HSE06 predicts that MnScGe (I4/mmm) has a density of states within about 0.2 eV of the Fermi level of 0.360 states/eV per atom, a spin polarisation near the Fermi level of 12.30 %, a largest spin moment on one atom of 4.358 μB and an energy relative to the P-62m structure of 26.77 meV/atom.
r²SCAN predicts that FeRe3Hf2 (R-3m) has a density of states within about 0.2 eV of the Fermi level of 0.592 states/eV per atom, a spin polarisation near the Fermi level of 0.53 % and a largest spin moment on one atom of 2.601 μB.
LDA gives FeScC2 (Amm2) (-0.8% biaxial strain in the (001) plane) a density of states within about 0.2 eV of the Fermi level of 0.619 states/eV per atom, a mean Fermi velocity of 2.310 10⁵ m/s, a spin polarisation near the Fermi level of -17.56 %, a largest spin moment on one atom of 0.544 μB, an orbital moment of the most magnetic element of 0.017 μB and an energy relative to the unstrained cell of 1.277 meV/atom.
r2SCAN-L gives AgCuZn4 (C2/m) (-4.5% biaxial strain in the (100) plane) a density of states within about 0.2 eV of the Fermi level of 0.207 states/eV per atom.
HSE06 predicts that Zr4C2SbS (P-6m2) has a density of states within about 0.2 eV of the Fermi level of 0.306 states/eV per atom.
HSE06 gives HfZr3Sb2P2 (P3m1) (-1.5% biaxial strain in the (10-10) plane) a density of states within about 0.2 eV of the Fermi level of 0.187 states/eV per atom, an energy relative to the unstrained cell of 6.492 meV/atom and a mean in-plane stress, positive in tension of -3.435 GPa.
WC gives InZnPt2Mg2 (P-4m2) (at 4 GPa) a density of states within about 0.2 eV of the Fermi level of 0.405 states/eV per atom.
PBEsol gives ZrNi2In5 (I4/mmm) (+1.5% biaxial strain in the (001) plane, other dimensions held) a density of states within about 0.2 eV of the Fermi level of 0.379 states/eV per atom, an energy relative to the unstrained cell of 5.603 meV/atom and a mean in-plane stress, positive in tension of 3.195 GPa.
PBEsol predicts that V2NiCoSb4 (P-3m1) (-0.75% biaxial strain in the (0001) plane) has a density of states within about 0.2 eV of the Fermi level of 0.742 states/eV per atom, an energy relative to the unstrained cell of 0.876 meV/atom and a mean in-plane stress, positive in tension of -1.096 GPa.
HSE06 gives Pd2YP2 (P4/nmm) a density of states within about 0.2 eV of the Fermi level of 0.199 states/eV per atom.
LDA predicts that AuAgRhY3Mg3 (P-6) has a density of states within about 0.2 eV of the Fermi level of 0.854 states/eV per atom.
optB86b-vdW predicts that Zn5SrP4 (P-3m1) has a density of states within about 0.2 eV of the Fermi level of 0.121 states/eV per atom.
r²SCAN gives AgTa (P4/nmm) (on the lattice of TaPd) a density of states within about 0.2 eV of the Fermi level of 0.810 states/eV per atom and a mean Fermi velocity of 4.159 10⁵ m/s.
PBEsol+SOC predicts that TiTe5 (Cmmm) (remark: doubtful) has a density of states within about 0.2 eV of the Fermi level of 0.715 states/eV per atom.
PBEsol gives MnFe2Co4Pt2 (P3m1) (+1% biaxial strain in the (0001) plane) a density of states within about 0.2 eV of the Fermi level of 1.212 states/eV per atom, a spin polarisation near the Fermi level of -36.02 %, a largest spin moment on one atom of 2.764 μB, an energy relative to the unstrained cell of 1.851 meV/atom and a mean in-plane stress, positive in tension of 2.963 GPa.
PBEsol gives Hf5Ga2C3 (R-3m) a density of states within about 0.2 eV of the Fermi level of 0.261 states/eV per atom.
optB88-vdW predicts that WTaCr2N4 (P3m1) (remark: doubtful: the average over energy may be far from the value at the Fermi level itself, and can even change the other way) has a density of states within about 0.2 eV of the Fermi level of 0.417 states/eV per atom.
SG4 gives AlRu5Ti4 (P4/mmm) a density of states within about 0.2 eV of the Fermi level of 0.252 states/eV per atom.
TM predicts that Pt (R-3m) (+2% biaxial strain in the (0001) plane) has a density of states within about 0.2 eV of the Fermi level of 1.944 states/eV per atom, a mean Fermi velocity of 3.102 10⁵ m/s and a mean in-plane stress, positive in tension of 6.104 GPa.
r²SCAN predicts that SnPd3Sr4 (Pmm2) has a density of states within about 0.2 eV of the Fermi level of 0.518 states/eV per atom.
r2SCAN+SOC predicts that AlB2-type CrB2 has a density of states within about 0.2 eV of the Fermi level of 0.400 states/eV per atom, a largest spin moment on one atom of 2.163 μB and a largest orbital moment on one atom, in size of 0.010 μB. In experiments on CrB2 (P6/mmm), the ordered moment is 0.5 μB (hexagonal C32 (AlB2-type), single crystal, for Cr, neutron scattering).
HSE06 predicts that epsilon-Fe2N-type W2C (+1.6% uniaxial strain along [0001], other dimensions held) has a density of states within about 0.2 eV of the Fermi level of 0.445 states/eV per atom.
r²SCAN gives NbMgSr2O6 (C2/m) (+3% biaxial strain in the (001) plane, other dimensions held) a density of states within about 0.2 eV of the Fermi level of 0.629 states/eV per atom, an energy relative to the unstrained cell of 20.39 meV/atom and a mean in-plane stress, positive in tension of 8.299 GPa.
r²SCAN gives AgCoW2 (Pmm2) a density of states within about 0.2 eV of the Fermi level of 0.794 states/eV per atom and a mean Fermi velocity of 3.321 10⁵ m/s.